Simulation summary

SrReF6 [#148] was studied in HSE06, where its computed direct gap Eg^dir equals 4.25 eV. Rb2NaOBr [#123] was studied in r2SCAN+rVV10, where its computed direct gap Eg^dir equals 1.35 eV. Within HSE06, Na2NpMoO6 [P21/c] is found to have a computed direct gap Eg^dir of 1.71 eV. Within HSE06, RbCoSbCl6 [P312] is found to have a computed direct gap Eg^dir of 3.47 eV and a computed energy gap including spin-orbit interaction of 3.45 eV. Within HSE06, NaVO2(IO3)2·H2O [#4] is found to have a computed direct gap Eg^dir of 4.50 eV, a computed energy gap including spin-orbit interaction of 4.40 eV and a computed minimum direct band gap with spin-orbit coupling of 4.48 eV. CaCd2P2 [#164] was studied in HSE06, where its computed direct gap Eg^dir equals 1.60 eV and its computed energy gap including spin-orbit interaction equals 1.58 eV. Measurements on it find a band gap of 1.58 eV (powder, photoluminescence). BeGeAs2 [I-42d] was studied in GW (G0W0@r2SCAN), where its computed direct gap Eg^dir equals 1.91 eV, its quasiparticle weight at the valence band maximum equals 0.78, its CBM quasiparticle weight Z equals 0.79, its computed energy gap including spin-orbit interaction equals 1.43 eV and its computed minimum direct band gap with spin-orbit coupling equals 1.80 eV. Within HSE06, Tl2WF6 [P21/c] is found to have a computed direct gap Eg^dir of 2.26 eV. Cs2SrMgI6 [#225] was studied in r2SCAN+rVV10, where its computed direct gap Eg^dir equals 3.70 eV and its computed energy gap including spin-orbit interaction equals 3.49 eV. Within HSE06, CsUO2(SeO3)Cl [#14] is found to have a computed direct gap Eg^dir of 4.10 eV, a computed energy gap including spin-orbit interaction of 3.85 eV and a computed minimum direct band gap with spin-orbit coupling of 3.88 eV. Sr2LuCrO6 [#12] was studied in HSE06, where its computed direct gap Eg^dir equals 1.76 eV. Within HSE06, K4InCl5 [C2/m] is found to have a computed direct gap Eg^dir of 4.54 eV and a computed energy gap including spin-orbit interaction of 4.44 eV. Within HSE06, Nd5As2O10Cl [C2/m] (remark: 4f levels left out) is found to have a computed direct gap Eg^dir of 4.50 eV. Sr2AgGaF8 [#12] was studied in HSE06, where its computed direct gap Eg^dir equals 4.97 eV and its computed energy gap including spin-orbit interaction equals 4.68 eV. Within HSE06, huntite-type gadolinium chromium borate is found to have a computed direct gap Eg^dir of 4.85 eV. Rb2KPb2F7 [#12] was studied in HSE06, where its computed direct gap Eg^dir equals 5.69 eV, its computed energy gap including spin-orbit interaction equals 4.66 eV and its computed minimum direct band gap with spin-orbit coupling equals 4.78 eV.